Simulation summary

Calculations on ScFe6Sn6 (P6/mmm) with r²SCAN yield a calculated band gap E_g of 0.0 eV.
With HSE06, we obtain for Ag3PS4 (Cm) (spin-restricted) a calculated band gap E_g of 2.3 eV. Experiment gives Ag3PS4 (Pmn21) an optical gap of 2.43 eV (at room temperature, by diffuse reflectance).
Calculations on Fe5Ga2Si (C2/m) with r²SCAN yield a calculated band gap E_g of 0.0 eV.
Calculations on CuV2O6 (P-1) with r²SCAN yield a calculated band gap E_g of 1.4 eV.
Calculations on Mg6RuO8 (Fm-3m) with HSE06 yield a calculated band gap E_g of 2.0 eV.
With r²SCAN, we obtain for BaGaF5 (P212121) a calculated band gap E_g of 7.1 eV.
With r2SCAN+U, we obtain for CaVTeO6 (P-31c) a calculated band gap E_g of 1.3 eV.
Calculations on RbYO2 (R-3m) with HSE06 yield a calculated band gap E_g of 5.2 eV.
Calculations on cubic perovskite SrNbO3 with r²SCAN yield a calculated band gap E_g of 0.0 eV.
Calculations on MgAl2SnN4 (I-42m) with r²SCAN yield a calculated band gap E_g of 2.7 eV.
Calculations on LuBi(BO3)2 (R-3) with HSE06 yield a calculated band gap E_g of 5.2 eV.
With r²SCAN, we obtain for Na2Mg(SO4)2 (P-3) a calculated band gap E_g of 6.1 eV.
With HSE06, we obtain for double perovskite Ba2CaMoO6 a calculated band gap E_g of 3.5 eV.
With r2SCANh, we obtain for P2-NaCoO2 (P63/mmc) a calculated band gap E_g of 3.2 eV.
Calculations on LaBi3S6 (P21/m) with r2SCAN+rVV10 yield a calculated band gap E_g of 1.5 eV.
With r²SCAN, we obtain for Sr5Cu2O8 (I4/mmm) a calculated band gap E_g of 0.8 eV.